At the PET-OMat-S (machine-learned potential) level, SnPbGe<sub>2</sub> (Pmn2<sub>1</sub>) ((001)-plane biaxial strain: -2%) shows an E<sub>strain</sub> of 4.758 meV atom⁻¹ and an avg. in-plane stress (+ = tension) of -1.224 GPa.
At the CHGNet 0.3.0+D3(BJ) (machine-learned potential) level, ordered SrZr<sub>0.5</sub>Ti<sub>0.5</sub>O<sub>3</sub> (P4/mmm) shows an average volume per atom of 13.3 Å^3/atom.
According to DFT (LDA), ordered GaSe<sub>0.5</sub>S<sub>0.5</sub> (P3m1) (P3m1 chemical order, 33% hetero-pairs) (remark: doubtful: it includes the strain energy of another functional's geometry) has an E − E(P-6m2 order, 33% unlike pairs) of 0.205 meV atom⁻¹.
At the MACE-MPA-0+D3(BJ) (machine-learned potential) level, ordered Ge<sub>0.5</sub>Si<sub>0.5</sub>O<sub>2</sub> (P2<sub>1</sub>) shows a ΔE<sub>f</sub> of -2.37 eV atom⁻¹.
According to DFT (LDA), MgGeO<sub>2</sub> (P4mm) has a CBM effective mass of 0.58 m_0.
According to DFT-r2SCAN, BaPbHf<sub>2</sub>O<sub>6</sub> (Pmm2) (remark: doubtful: it includes the strain energy of another functional's geometry) has a ΔE<sub>f</sub> of -3.18 eV atom⁻¹.
Experimentally, unstrained Sn (I41/amd) has a volume of 27.06 Å³/atom (298 K, diffraction). According to PET-MAD-S 1.6 (machine-learned potential), Sn (Fm-3m) (uniaxial [111] strain of -1.2%) has an average volume per atom of 27.1 Å^3/atom.
According to DFT-PBE, CV2 (P-3m1) (+2.25% biaxial strain in the (0001) plane, other dimensions held) has a density of states within about 0.2 eV of the Fermi energy of 0.577 states/eV per atom and an average Fermi velocity of 2.120 10⁵ m/s.
At the DFT-PBEsol level, Ge<sub>2</sub>SiC<sub>3</sub> (Cm) shows a density of states within about 0.2 eV of the Fermi energy of 0.223 states/eV per atom.
At the DFT-PBEsol level, Rb<sub>4</sub>Pd<sub>3</sub>Ni<sub>3</sub>S<sub>8</sub> (C2) (+2% biaxial (001) strain at constant perpendicular cell length) (remark: doubtful) shows a CBM effective mass of 1.10 m_0.
Experiment gives Au (Fm-3m) a shear modulus of 28 GPa (hard), a Young's modulus of 80 GPa (fcc, 298 K), a C11 of 192.5 GPa (fcc, single crystal, 300 K) and a C12 of 157 GPa (fcc). At the TPSS level, Au (Fm-3m) shows a density of states within about 0.2 eV of the Fermi energy of 0.283 states/eV per atom, an average Fermi velocity of 13.48 10⁵ m/s, a modulus of rigidity (Hill average) of 26.94 GPa, a Young's modulus (Voigt–Reuss–Hill average) of 76.66 GPa, a second-order elastic constant C<sub>11</sub> of 184.4 GPa and a second-order elastic constant C<sub>12</sub> of 155.5 GPa.
At the MACE-MPA-0 (machine-learned potential) level, Mn<sub>3</sub>Cu<sub>3</sub>CdAl<sub>5</sub> (P4mm) shows a lowest Γ-point phonon frequency excluding acoustic modes (imaginary reported as negative) of 56.74 cm^-1.
According to MS2, ordered TiSi<sub>0.75</sub>Ge<sub>0.25</sub> (P2/m) has a density of states within about 0.2 eV of the Fermi energy of 0.499 states/eV per atom.
At the SCAN level, TiSnS2Se2 (Pm) (on the lattice of ZrSnS2Se2) shows a density of states within about 0.2 eV of the Fermi energy of 0.200 states/eV per atom.
At the PBE+D3(BJ) level, NbSe<sub>2</sub>Br<sub>2</sub> (C2/m) shows a lowest Γ-point phonon frequency excluding acoustic modes (imaginary reported as negative) of 58.42 cm^-1.
According to DFT-r2SCAN, PdNi<sub>6</sub>AuIn<sub>4</sub> (Pmm2) has a density of states within about 0.4 eV of the Fermi energy of 0.705 states/eV per atom.